DFT results

At the DFT (PBEsol) level, Ga3Al2P5 [Imm2] shows a density of 3.426 g/cm³, a mean distance to the nearest neighbour of 2.358 Å, a lattice constant a of 3.858 Å, a lattice constant b of 19.28 Å, a lattice constant c of 5.447 Å and a mean distance from the P site to its 4 nearest neighbours of 2.361 Å.
At the revPBE level, Al₃P₂As [Imm2] (-2.25% uniaxial strain along [001]) shows a computed smallest direct gap of 1.615 eV.
At the r2SCAN meta-GGA level, FeB-type HfSi [Pnma] shows a density of 10.16 g/cm³, a mean distance to the nearest neighbour of 2.575 Å, a lattice constant a of 6.859 Å, a lattice constant b of 3.773 Å, a lattice constant c of 5.220 Å and a mean distance from the Hf site to its 7 nearest neighbours of 2.745 Å. When it is measured, the density is 10.28 g/cm³ (X-ray) and a = 6.889, b = 3.772, c = 5.223 Å (diffraction, on the paper's own axes).
At the DFT (PBE) level, WCr₃N₄ [P6̄m2] (-0.8% biaxial strain in the (11-20) plane) (remark: doubtful) shows a strain normal to the (11-20) plane of 0.485 %.
At the DFT (PBE) level, beta-Ge3N4 [P63/m] (-1% biaxial strain in the (0001) plane) shows a strain normal to the (0001) plane of 0.495 %.
At the EAM (force field) level, CoCuAg₂ [P4/mmm] shows a bulk modulus of 135 GPa.
According to SevenNet-l3i5 (machine-learned potential), CrNbN₂ [R3̄m] has a shear modulus (Hill average) of 47.57 GPa, a Young's modulus (Hill average) of 133.3 GPa, an elastic constant C11 of 319.1 GPa, an elastic constant C12 of 187.9 GPa, an elastic constant C13 of 190.5 GPa and an elastic constant C33 of 260.6 GPa.
According to DFT (PBE), In₃GaP₃As [Pmm2] has a volume of 25.9 Å³ per atom.
According to r2SCAN meta-GGA, InGaAlSb₃ [P3m1] has a density of 5.123 g/cm³, a mean distance to the nearest neighbour of 2.692 Å, a lattice constant a of 4.446 Å, a lattice constant c of 10.92 Å and a mean distance from the Sb site to its 4 nearest neighbours of 2.726 Å.
At the GLLB-SC level, NaMgBO₃ [C2/c] (-1% uniaxial strain along [100]) (remark: doubtful) shows a hole mass (harmonic mean over directions) of 1.825 m_e.
At the DFT (PBE) level, Mg2MnIr5B2 [P4/mbm] shows a formation energy of -0.43 eV per atom.
At the PBEsol+SOC level, δ-TiN shows a density of states within about 0.2 eV of the Fermi level of 0.420 states/eV per atom.
At the DFT (PBE) level, MnGe₃Se₃Te [P4/mmm] (remark: not the ground state; doubtful) shows a density of states within about 0.2 eV of the Fermi level of 0.067 states/eV per atom and a spin polarisation near the Fermi level of -0.59 %.
According to r2SCAN+rVV10, TbAu2In [Fm-3m] (remark: doubtful: it includes the strain energy of another functional's geometry) has a formation energy of -0.80 eV per atom.
At the r2SCAN meta-GGA level, HgZnSeTe [R3m] (-1% biaxial strain in the (10-10) plane) shows a volume of 28.7 Å³ per atom.
According to DFT-LDA, Hf₂TiO₆ [Immm] (remark: doubtful: it includes the strain energy of another functional's geometry) has a formation energy of -3.67 eV per atom.